According to r2SCAN+D3(BJ)-ATM, magnesium thioaluminate (MgAl$_{2}$S$_{4}$) (#111) has a frequency of the highest optical mode at Γ in the computed cell of 495.2 cm⁻¹.
According to PBEsol+SOC, A15 AuTa$_{3}$ (-0.5% uniaxial strain parallel to [001]) has an average DOS within approximately ±0.2 eV of the Fermi level of 1.356 states/eV per atom.
At the BEEF-vdW level, CrNb$_{6}$ (#12) (+1% uniaxial strain parallel to [100]) shows a cell volume per atom of 17.3 Å³ per atom.
At the BEEF-vdW level, InGaSTe (P-3m1) (-1.5% biaxial strain in the (0001) plane) shows a lowest zone-centre optic mode frequency (negative when imaginary) of 18.86 cm⁻¹.
According to GGA-PBEsol, MgHf2C (R-3m) has an average DOS within approximately ±0.2 eV of the Fermi level of 0.460 states/eV per atom, a mean carrier speed at the Fermi energy of 3.635 10⁵ m/s, a Hill shear modulus of 38.35 GPa, a Young's modulus (Voigt–Reuss–Hill average) of 102.2 GPa, a C$_{11}$ of 254.6 GPa and a C$_{12}$ of 54.39 GPa.
At the HSE level, ScN (P63/mmc) (on the lattice of YN) shows a theoretical energy gap of 1.62 eV. Measurements on unstrained ScN (rock salt, Fm-3m) find a band gap of 1.2 eV (ARPES).
According to r²SCAN, ordered Sn$_{0.25}$Ge$_{0.75}$Se$_{2}$ (#5) has an orientationally averaged effective hole mass (harmonic average) of 0.528 mₑ, a Hill shear modulus of 11.44 GPa, a Young's modulus (Voigt–Reuss–Hill average) of 28.41 GPa, a frequency of the highest optical mode at Γ in the computed cell of 295.3 cm⁻¹, an energy of mixing ΔE$_{mix}$ (reference states: GeSe$_{2}$ and SnSe$_{2}$, both in space group I$\bar{4}$2d) of 0.778 meV per atom and a Poisson's ratio (Hill) of 0.241.
At the r²SCAN level, L12 Rh$_{3}$Ti shows a cell volume per atom of 13.9 Å³ per atom. As measured, it has a volume of 13.96 Å³/atom (diffraction).